{"formula": "lead dioxide", "sg": "I41/amd, tetragonal", "case": "biaxially strained by +3% in the (100) plane, cell otherwise fixed", "xc": "DFT (LDA)", "remark": "without LO-TO splitting", "ω_max(Γ) [cm⁻¹]": 629, "observed": "unstrained PbO2 (P42/mnm): highest zone-centre phonon 653 cm⁻¹ (Raman)"}
{"formula": "CrAu4", "sg": "I4/m, tetragonal", "xc": "PET-OMat-S (machine-learned potential)", "remark": "not the ground state; without LO-TO splitting", "ω_max(Γ) [cm⁻¹]": 169}
{"formula": "NiPdAg2O4", "sg": "P2/m", "case": "-1% biaxial strain in the (001) plane", "xc": "PET-MAD-S 1.6 (machine-learned potential)", "remark": "without LO-TO splitting", "ω_max(Γ) [cm⁻¹]": 677}
{"formula": "Sr3Ga3Ge2SbO14", "sg": "P321, trigonal", "xc": "r²SCAN+D3(BJ)", "remark": "without LO-TO splitting", "ω_max(Γ) [cm⁻¹]": 840}
{"formula": "Sc4SiSe3", "sg": "I4/mmm", "case": "+2% uniaxial strain along [100], other dimensions held", "xc": "DFT-r2SCAN", "remark": "without LO-TO splitting", "ω_max(Γ) [cm⁻¹]": 366}
{"formula": "Co3TlAl2", "sg": "P4/mmm", "case": "on the lattice of Co3GeAl2", "xc": "DFT-r2SCAN", "remark": "without LO-TO splitting", "ω_max(Γ) [cm⁻¹]": 470}
{"formula": "PtPbBiO6", "sg": "P312, trigonal", "xc": "DFT-r2SCAN", "remark": "without LO-TO splitting", "ω_max(Γ) [cm⁻¹]": 562}
{"formula": "Ga2AlPAs2", "sg": "P3m1, trigonal", "case": "biaxial ε∥ = -0.75%, (0001) plane", "xc": "DFT-PBEsol", "remark": "without LO-TO splitting", "ω_max(Γ) [cm⁻¹]": 419}
{"formula": "GeSi9", "sg": "R3m, rhombohedral", "xc": "PET-MAD-S 1.6 (machine-learned potential)", "remark": "without LO-TO splitting", "ω_max(Γ) [cm⁻¹]": 507}
{"formula": "TiTa2C2", "sg": "Immm, orthorhombic", "xc": "DFT-PBEsol", "remark": "without LO-TO splitting", "ω_max(Γ) [cm⁻¹]": 673}
{"formula": "AlPO4", "sg": "I-4", "xc": "DFT-PBEsol", "remark": "without LO-TO splitting", "ω_max(Γ) [cm⁻¹]": 1093}
{"formula": "Rh3Ir", "sg": "Pm-3m", "case": "+3% uniaxial strain along [001]", "xc": "PET-OMat-S (machine-learned potential)", "remark": "without LO-TO splitting", "ω_max(Γ) [cm⁻¹]": 212}
{"formula": "TiRh5", "sg": "Cmmm", "case": "-1% uniaxial strain along [001]", "xc": "DFT-r2SCAN", "remark": "without LO-TO splitting", "ω_max(Γ) [cm⁻¹]": 257}
{"formula": "Rb3K3OSe2", "sg": "Fmm2, orthorhombic", "case": "in the Rb3K3OTe2 lattice", "xc": "DFT-r2SCAN", "remark": "without LO-TO splitting", "ω_max(Γ) [cm⁻¹]": 324}
{"formula": "MgZnHgO3", "sg": "P2/m, monoclinic", "case": "uniaxially strained by +1% along [001]", "xc": "DFT-PBEsol", "remark": "without LO-TO splitting", "ω_max(Γ) [cm⁻¹]": 671}
{"formula": "InAl5As3Sb3", "sg": "P3m1, trigonal", "xc": "PET-OMAD-S (machine-learned potential)", "remark": "without LO-TO splitting", "ω_max(Γ) [cm⁻¹]": 353}